Simulation summary

HSE06+D3 run on triclinic C4H5N3O2 (P1), ε_[010] = -2%, uniaxial finished: theoretical band gap = 3.35 eV
vdW-DF2 run on hafnium indium carbide MAX phase, ε_[1-100] = -2%, uniaxial finished: theoretical band gap = 0.00 eV; vs experimental value: unstrained Hf2InC (211 MAX phase, P63/mmc): band gap = 0 eV (a metal, no gap)
TM run on tetragonal Hf-Ta-Ti compound Hf3TaTi4 (P4/mmm), in the Hf3TaMn4 lattice finished: theoretical band gap = 0.00 eV
PBE0-1/3 run on Hf4ZrS10 (P-3m1) finished: theoretical band gap = 2.79 eV
DFT-HSE06 run on tetragonal Mo-Co-Cu compound MoCo2Cu (I4/mmm) finished: theoretical band gap = 0.00 eV
DFT-HSE06 run on LaPdPb (P-6m2), on the lattice of LaPdGa finished: theoretical band gap = 0.00 eV
DFT-HSE06 run on trigonal Pd-Au-Bi compound PdAuBi2 (P-3m1), under 2 GPa pressure finished: theoretical band gap = 0.00 eV
DFT-HSE06 run on triclinic bismuth thallium iron oxide BiTl2FeO6 (P1), ↑↑↓ finished: theoretical band gap = 1.69 eV
TPSS run on monoclinic magnesium cadmium mercury telluride Mg2Cd2HgTe5 (Cm), (001)-plane biaxial strain: -2% finished: theoretical band gap = 1.12 eV
DFT-HSE06 run on Zr6In2N (P4/mmm) finished: theoretical band gap = 0.00 eV
WC run on orthorhombic lead cadmium mercury selenide PbCd2HgSe4 (Ama2) finished: theoretical band gap = 0.65 eV
OFR2 run on rhombohedral tantalum niobium tungsten carbide TaNb2WC4 (R3m) finished: theoretical band gap = 0.00 eV
DFT-r2SCAN run on orthorhombic manganese(II) selenate (Cmcm) (remark: doubtful) finished: theoretical band gap = 1.12 eV
DFT-PBEsol run on tetragonal Y-Ti-Pt compound YTiPt6 (P4/mmm), +3.38% shear, axes [110] and [001] finished: theoretical band gap = 0.00 eV
PBE0 run on orthorhombic lithium gallium disulfide (Fdd2) finished: theoretical band gap = 4.86 eV; vs experimental value: LiGaS2 (orthorhombic Pna21): band gap = 4.15 eV (single crystal, optical absorption)
r2SCAN+D3(BJ) run on cubic silicon(IV) chloride (I-43m), under 1.5 GPa pressure finished: theoretical band gap = 6.24 eV
DFT-r2SCAN run on orthorhombic La-Pt-Zn compound La2Pt3Zn3 (Amm2) finished: theoretical band gap = 0.00 eV
DFT-HSE06 run on rhombohedral Tl3SO3F3 (R3) finished: theoretical band gap = 3.25 eV
rev-vdW-DF2 run on trigonal hafnium titanium bromide HfTiBr6 (P-31m), +4.5% (11-20) biaxial strain, out-of-plane dimension fixed finished: theoretical band gap = 0.00 eV
B1WC run on trigonal CoAs2O6 (P-31m) finished: theoretical band gap = 3.30 eV
RS-DDH run on monoclinic C28H22O2S4 (P21/c), under 0.5 GPa pressure finished: theoretical band gap = 1.96 eV
DFT-HSE06 run on CdIrNiGa (F-43m) finished: theoretical band gap = 0.00 eV
r2SCAN+D3(BJ) run on BaAs2Nb2O9 (I4/mmm) finished: theoretical band gap = 1.44 eV
vdW-DF-cx run on hexagonal diarsenic trioxide (P63mc) finished: theoretical band gap = 1.70 eV; vs experimental value: As2O3 (phase not stated): band gap = 4.0 eV